Simulation summary

[DFT-HSE06] MnFeZn4 [P4/mmm, no. 123] (remark: doubtful): volume = 14.5 Å³ per atom
[DFT-PBEsol] Mg3Cd2O5 [C2/m]: energy of formation = -2.02 eV per atom
[DFT-HSE06] BeCu2SnTe4 [I-4, no. 82], [100] axis strained uniaxially by -0.8%: volume = 27.1 Å³ per atom
[HSE12s] fct FePt, [100] axis strained uniaxially by +1%: volume = 14.8 Å³ per atom [expt.: unstrained FePt (P4/mmm): volume = 13.70 Å³/atom (diffraction)]
[rVV10] AgAuS2 [C2/m], +1% uniaxial strain along [100]: density of states within about 0.2 eV of the Fermi level = 0.102 states/eV per atom, energy relative to the unstrained cell = 0.127 meV/atom, uniaxial stress, positive in tension = 0.207 GPa
[r²SCAN+SOC] RuPt [P4/mmm, no. 123], in the unit cell of CoPt: calculated band gap = 0.00 eV
[PET-MAD-S 1.6 (machine-learned potential)] PbNb2O6 [C2/m]: lowest optical phonon at the zone centre (negative if imaginary) = 52.86 cm⁻¹, mean lattice thermal conductivity at 300 K = 2.188 W/(m K), mean lattice thermal conductivity at 300 K with a single isotope of each element = 2.190 W/(m K)
[DFT-PBEsol] AcSBr [P4/nmm, no. 129], [001] axis strained uniaxially by +2.4%: energy relative to the unstrained cell = 4.051 meV/atom, uniaxial stress, positive in tension = 1.750 GPa
[optB88-vdW] MoHf2S6 [R-3]: net moment = 0.22 μB per atom
[DFT-r2SCAN] SrIrGe3 [I4mm]: energy of formation = -0.58 eV per atom
[PET-OMAD-S (machine-learned potential)] Tl2PtBr5Cl [I4mm]: energy of formation = -0.71 eV per atom
[rVV10] WOCl4 [I4], -1% biaxial strain in the (001) plane: volume = 22.8 Å³ per atom [expt.: unstrained WOCl4 (I4): volume = 23.94 Å³/atom (diffraction)]
[DFT (LDA)] TaRu4Al3 [Pmmm, no. 47]: density of states within about 0.2 eV of the Fermi level = 0.568 states/eV per atom
[DFT-r2SCAN] SrCo3AlGa [P6_3/mmc, no. 194]: density of states within about 0.4 eV of the Fermi level = 0.537 states/eV per atom, spin polarisation near the Fermi level = -41.52 %, highest zone-centre vibration of the computed cell = 371.1 cm⁻¹, largest spin moment on one atom = 1.473 μB, energy of mixing from SrCo3Ga2 and SrCo3Al2 in the P6/mmm structure = 2.906 meV/atom
[DFT-PBEsol] Sc4CuPd3 [P4/mmm, no. 123]: resistivity at 300 K = 16.6 μΩ cm
[rVV10] TlHgFCl2 [P2_1/m, no. 11]: lowest optical phonon at the zone centre (negative if imaginary) = 12.08 cm⁻¹
[TASK] Ga2Y2BN5 [Imm2, no. 44]: calculated smallest direct gap = 1.944 eV
[DFT-r2SCAN] BAl3Sb4 [R3m, no. 160]: lattice constant a = 4.212 Å, lattice constant c = 41.74 Å, density = 4.496 g/cm³, mean distance to the nearest neighbour = 2.527 Å, shortest distance from Al to its first shell of neighbours = 2.620 Å, longest distance from Al to its first shell of neighbours = 2.678 Å
[MVS] L12 MnNi3, [110] axis strained uniaxially by -2%: density of states within about 0.2 eV of the Fermi level = 0.709 states/eV per atom, mean Fermi velocity = 3.565 10⁵ m/s, spin polarisation near the Fermi level = -56.53 %, largest spin moment on one atom = 3.551 μB [expt.: unstrained MnNi3 (Pm-3m): ordered moment = 3.2 μB (for Mn, ordered alloy)]
[DFT-r2SCAN] Ca3S2Te [P-3m1]: energy of formation = -2.23 eV per atom
[SCAN+rVV10] MoSi2-type AlAu2: energy of formation = -0.49 eV per atom [expt.: AlAu2 (phase not stated): formation enthalpy = -0.361 eV/atom (298 K)]
[rSCAN] 2H β-CuCNS, [0001], [1-100] shear strain component = +1.8%: calculated smallest direct gap = 2.673 eV [expt.: CuCNS (rhombohedral beta-CuCNS, R3m): smallest direct gap = 3.84 eV (film, UV-vis absorption)]
[DFT-PBEsol] InGa3S4Te2 [Cm, no. 8]: static permittivity = 9.7
[DFT-PBEsol] GaAl5N5As [R3, no. 146]: long-wavelength refractive index (mean over directions) = 2.473
[GFN1-xTB (tight binding)] Al3P2As [P6_3mc, no. 186]: bulk modulus = 69 GPa
[WC] SrCaRh2Ge2 [P4mm, no. 99]: density of states within about 0.2 eV of the Fermi level = 0.612 states/eV per atom
[DFT-PBEsol] VGeBi [I4mm, no. 107]: elastic Debye temperature = 274.2 K
[DFT-r2SCAN] ScGaAlN3 [Imm2, no. 44], [010] axis strained uniaxially by +0.75%: calculated band gap = 2.10 eV
[DFT-HSE06] AgAsSe2 [R3m, no. 160]: density = 6.532 g/cm³, mean distance to the nearest neighbour = 2.737 Å, lattice constant a = 3.826 Å, lattice constant c = 20.50 Å, mean distance from the Ag site to its 6 nearest neighbours = 2.899 Å
[DFT-HSE06] CaZn5O6 [C222, no. 21]: calculated band gap = 2.89 eV
[BEEF-vdW] Zr4PdAu [P4/mmm, no. 123]: bulk modulus = 118 GPa
[DFT-r2SCAN] FrLi3S2 [P-3m1], -2% biaxial strain in the (10-10) plane: volume = 33.0 Å³ per atom